Simulation summary

rVV10 predicts that PtCl2Br2 (P2/m) has a ΔH_f of -0.59 eV/atom. r²SCAN+rVV10 gives NiCu3 (Pm-3m) (lattice fixed to that of PtCu3) a net magnetization of 0.00 μB/atom. N12 predicts that MgMn4Sn (F-43m) has an average volume per atom of 12.9 Å³/atom. In the lab, SrAg5 (P6/mmm) at ambient pressure shows a volume of 21.29 Å³/atom (diffraction). HSE06 predicts that SrAg5 (F-43m) (at 1 GPa) has an average volume per atom of 21.2 Å³/atom. AM05 gives Sr2LuWO6 (C2/m) a ΔH_f of -2.97 eV/atom. PET-OMAD-S (machine-learned potential) gives Li2HF (C2/m) a G_H of 51.89 GPa, a Hill Young's modulus E_H of 116.5 GPa, a maximum zone-centre vibrational frequency of the computational cell of 1059 1/cm, an E_mix (ref. LiF and LiH, both Fm-3m) of 18.45 meV/atom, a ν_H of 0.123 and a polycrystalline longitudinal elastic wave velocity v_l of 8.292 km/s. AM05 gives ordered PtSi0.5Ge0.5 (Pmc2_1) (remark: doubtful: it includes the strain energy of another functional's geometry) an E_mix (ref. PtSi and PtGe, both Pnma) of 16.43 meV/atom. LDA predicts that PbGe8Si3 (P3m1) has a lowest Γ-point phonon frequency excluding acoustic modes (imaginary reported as negative) of 34.53 1/cm. vdW-DF2 gives Co2AlSi (Fm-3m) (+0.8% biaxial strain in the (110) plane) a D(E) averaged from about 0.2 eV below to about 0.2 eV above E_F of 0.341 states/eV per atom, a Fermi velocity averaged over the Fermi surface of 5.427 10⁵ m/s, a spin polarization near the Fermi level of 48.70 %, a largest local magnetic moment (spin contribution) of 0.625 Bohr magnetons, an energy difference ΔE with respect to the unstrained lattice of 1.366 meV/atom and a mean in-plane stress (negative in compression) of 2.322 GPa. r2SCAN predicts that Cs3Ag2I (P4/mmm) has an average volume per atom of 46.0 Å³/atom. r2SCAN predicts that Ni2AuCu3 (P4/mmm) (remark: without LO-TO splitting) has a highest phonon wavenumber at q = 0 (without LO–TO splitting) of 260 1/cm. SevenNet-0 (machine-learned potential) predicts that ordered Ge0.5Si5.5C (R3m) ([0001] axis strained uniaxially by -2.4%) has a lowest Γ-point phonon frequency excluding acoustic modes (imaginary reported as negative) of 52.75 1/cm.